First-principles data

[CHGNet 0.3.0 (machine-learned potential)] spinel ZnFe2O4 in Fd-3m (remark: not the ground state): volume per atom = 11 Å3/atom [experimental value: volume = 10.74 Å³/atom (diffraction)]
[r²SCAN] Al3 B1 Ga5 N12 Sc3 in P31m: volume per atom = 11 Å3/atom
[MACE-MPA-0 (machine-learned potential)] Al1 Nb1 O8 Sc1 Ta1 in P2: ΔH_f = -3.1 eV/atom
[LAK] In1 S3 Sb3 Se3, isolated sheet: calculated bandgap energy = 1.2 eV
[r²SCAN] GeSi2N4 in Pm, S substituting for N (site 4 of 8), 12.5% S: calculated max. energy gap near E_F = 3.069 eV, calculated ε(lowest unoccupied) − ε(highest occupied) = 0.000 eV
[AM05] strontium silver oxide Sr2AgO4 in I4/mmm, (001)-oriented surface, slab thickness = 12.5 Å (remark: doubtful): average DOS within approximately ±0.2 eV of the Fermi level = 0.216 states/eV per atom
[LDA] ordered TiGa0.5Al0.5 in Pmmm, (110)-oriented surface, slab thickness = 9.3 Å: workfunction = 4.5 eV
[r²SCAN] Ge2 Ni6 P1 in P-62m, (10-10)-oriented surface, slab thickness = 21.2 Å: calculated bandgap energy = 0.0 eV
[GGA-PBEsol] indium (In) in I4/mmm, (101)-oriented surface, slab thickness = 10.8 Å (remark: doubtful): average DOS within approximately ±0.2 eV of the Fermi level = 0.374 states/eV per atom
[GGA-PBEsol] manganese phosphide (MnP) in Pnma, (100)-oriented surface, slab thickness = 7.7 Å: avg. NN distance r_NN = 2.256 Å, slab thickness between the outermost nuclei = 6.974 Å, shortest interatomic contact = 2.248 Å
[PET-OMAD-S+D3(BJ) (machine-learned potential)] ilmenite-type MgSnO3 in R-3, (0001) surface, 9.4 Å film: surface energy = 1.4 J/m2
[RPBE+D3] Al3 As1 P2 in P3m1, (11-20)-oriented surface, slab thickness = 7.9 Å: calculated bandgap energy = 1.3 eV
[LDA+U] magnesium vanadium fluoride MgVF5 in C2/c: total magnetic moment per atom = 0.3 μ_B/atom
[PBE+D3(BJ)] ordered Mg0.5Zn0.5O in P3m1, (11-20)-oriented surface, slab thickness = 4.9 Å (remark: doubtful: it includes the strain energy of another functional's geometry): surface energy = 1.4 J/m2
[GGA-PBEsol] Cu1 Ga1 S1 Se1 in P3m1: ΔH_f = -0.4 eV/atom
[GGA-PBEsol] GeSe2 in I-42d, (110) surface, 12.9 Å film: calculated direct band gap = 1.441 eV [experimental value: bulk GeSe2 (P21/c): band gap = 2.5 eV (crystalline)]
[SCAN] alpha-lithium aluminum oxide in R-3m, cadmium incorporated on the aluminum sublattice (CdAl), +1% biaxial strain in the (0001) plane (cubic {111}), 25% Cd substitution: total magnetic moment per cell = 1 μB, largest local magnetic moment (spin contribution) = 0.139 μB
[MACE-MPA-0 (machine-learned potential)] intermetallic MgAl in R-3m: ΔH_f = 0.0 eV/atom
[mBJ] H2 K1 Na1 S1 Se1 in Pm: electron effective mass m* = 0.75 m₀
[GGA-PBE] As1 In6 N5 in R3 (remark: doubtful: it includes the strain energy of another functional's geometry): ΔH_f = 0.0 eV/atom
[HSE06@PBE] InAl3N4 in P3m1, (11-20) surface, 8.0 Å film: calculated direct band gap = 2.523 eV
[GGA-PBEsol] lithium iron arsenide (LiFeAs) in P4/nmm, neutral lithium-site vacancy (VLi), 24-atom supercell: average DOS within approximately ±0.4 eV of the Fermi level = 0.635 states/eV per atom, spin polarisation near the Fermi level = -34.12 %, total magnetic moment per cell = 3.24 μB, largest local magnetic moment (spin contribution) = 0.802 μB
[SevenNet-l3i5 (machine-learned potential)] In2 N1 P1 in Pmc21, (110)-oriented surface, slab thickness = 13.3 Å: surface energy = 0.6 J/m2
[TPSS] TaNbCN in P3m1 (remark: doubtful: it includes the strain energy of another functional's geometry): ΔH_mix relative to TaNbN2 (P-6m2) and TaNbC2 (P-6m2) = -31.33 meV/atom
[GGA-PBE] Mn2HgS3 in Imm2, (100) surface, 6.1 Å film: average DOS within approximately ±0.2 eV of the Fermi level = 0.170 states/eV per atom, spin polarisation near the Fermi level = -31.70 %, largest local magnetic moment (spin contribution) = 4.173 μB
[GGA-PBEsol] gallium indium nitride Ga2InN3 in P21/m: crystal density = 6.572 g cm⁻³, avg. NN distance r_NN = 1.969 Å, a-axis length = 5.630 Å, lattice parameter b = 3.061 Å, lattice parameter c = 8.695 Å, cell angle beta (conventional cell) = 92.27 deg
[GGA-PBE] ordered W0.5Mo0.5P1.5As0.5 in Cm: a-axis length = 8.681 Å, lattice parameter b = 3.220 Å, lattice parameter c = 7.564 Å, cell angle beta (conventional cell) = 118.6 deg
[GGA-PBEsol] hafnium cobalt nickel silicide HfCoNiSi2 in C2/m, (010)-oriented surface, slab thickness = 7.4 Å: surface energy = 2.7 J/m2
[HSEsol] Mo1 Se1 Te1 in Pmn21, isolated sheet, 1 monolayer: calculated bandgap energy = 0.4 eV
[SevenNet-0 (machine-learned potential)] Ag1 As2 Cu1 S2 in Pmn21, neutral copper antisite on the silver site (CuAg), supercell size: 24 atoms, reference: pure elements: E_f = -0.3 eV
[LDA] cobalt (Co) in Fm-3m, (111)-oriented surface, slab thickness = 12.0 Å: calculated bandgap energy = 0.0 eV [experimental value: bulk Co (A1, Fm-3m): band gap = 0 eV (metallic, no gap)]
[SevenNet-l3i5 (machine-learned potential)] Al1 Ga1 In1 O6 Sc1 in R3: volume per atom = 11 Å3/atom